Computed values

formula, symmetry, system, functional, remark, result, experimental value
FeB-type manganese monoboride, "Pnma, no. 62", +1.5% (010) biaxial strain, r2SCAN, -, volume 8.5 Å³ per atom, unstrained MnB (Pnma): volume = 8.58 Å³/atom (diffraction)
monoclinic C₄H₁₂Al₂B₁₂Cl₁₂, "P2₁/c, no. 14", at 1 GPa, HSE06+D3, -, longest distance from B to its first shell of neighbours 1.805 Å; change in volume -8.157 %, -
LaY2Co4Ga2, C2/m, +0.75% uniaxial strain along [001], r2SCAN, -, lattice constant a 10.24 Å; lattice constant b 4.175 Å; lattice constant c 8.063 Å; density 6.795 g/cm³; mean distance to the nearest neighbour 2.556 Å; shortest distance from La to its first shell of neighbours 2.676 Å, -
Na2HgGeS4, I-42m, -, HSE06, -, computed smallest direct gap 2.573 eV, -
orthorhombic ordered PbS₀.₅Se₀.₅, "Pmn2₁, no. 31", -, PBEsol, -, formation energy -0.54 eV per atom, -
Hf2ZrMo3N6, P-62m, -, HSE06, -, density of states within about 0.4 eV of the Fermi level 0.166 states/eV per atom, -
monoclinic Nb₂TaSiGe₅, "C2, no. 5", -, HSE06, -, volume 15.7 Å³ per atom, -
orthorhombic CaMgSn₂O₆, "Pmn2₁, no. 31", -, HSE06, -, computed smallest direct gap 4.015 eV, -
orthorhombic ordered Hf₁.₅Ti₀.₅Fe, "Amm2, no. 38", -, PBEsol, -, formation energy -0.15 eV per atom, -
orthorhombic NaKMg₂BiSb, "Aem2, no. 39", -, evGW0@PBEsol, -, computed smallest direct gap 0.940 eV, -
rhombohedral Ca₄As₂HBr, "R-3m, no. 166", -, PET-OMat-S+D3(BJ) (machine-learned potential), -, bulk modulus 34 GPa, -
trigonal MgZn₇S₇Se, "P3m1, no. 156", -, r2SCAN, -, volume 20.3 Å³ per atom, -
titanite-type CaGe2O5, C2/c, +5.4% shear strain between [100] and [010], PET-MAD-S 1.6 (machine-learned potential), -, energy relative to the unstrained cell 6.001 meV/atom; shear stress 3.141 GPa, -
sigma-Ta₂Al, -, -2.4% (001) biaxial strain, EAM (force field), -, volume 17.6 Å³ per atom, -
rhombohedral NbSe₂ (niobium(IV) selenide), "R3m, no. 160", -, HSE06+D3(BJ), -, computed band gap 0.00 eV, "NbSe2 (P63/mmc): band gap = 0 eV (a metal, no gap)"
rhombohedral LaYO₃ (lanthanum yttriate), "R-3, no. 148", -1.5% (11-20) biaxial strain, r2SCAN, -, computed band gap 4.49 eV, -
monoclinic WMo₂S₂Se₄, "Cm, no. 8", -1.2% (001) biaxial strain, HSE06+D3, -, computed band gap 1.53 eV, -
triclinic Ag₂AlGaSSe₃, "P1, no. 1", -, PBEsol, -, computed smallest direct gap 0.868 eV, -
orthorhombic Mn₃CuPtNi₇, "Pmmm, no. 47", -, PET-OMat-S (machine-learned potential), -, formation energy -0.15 eV per atom, -
monoclinic Ta₅S₈, "C2/m, no. 12", "under biaxial strain of +2.4% in the (100) plane, other dimensions fixed", rev-vdW-DF2, -, computed band gap 0.00 eV, -
CdZn7O8, P3m1, -2% biaxial strain in the (11-20) plane, PBEsol, doubtful: the gap is so narrow that the bands may be crossed or inverted, computed smallest direct gap 0.141 eV, -
rock-salt cadmium monoxide, -, -1.6% (001) biaxial strain, HSE06, doubtful, computed smallest direct gap 2.210 eV, unstrained CdO (Fm-3m): smallest direct gap = 2.2 eV
tetragonal URh₂Ge₂, "I4/mmm, no. 139", under uniaxial strain of +1.6% in the [100] direction, LDA, -, magnetic moment 0.00 μB per atom, -
tetragonal Sr₂IrPt₃In₄, "P-4m2, no. 115", -, HSE06, -, density of states within about 0.2 eV of the Fermi level 0.376 states/eV per atom, -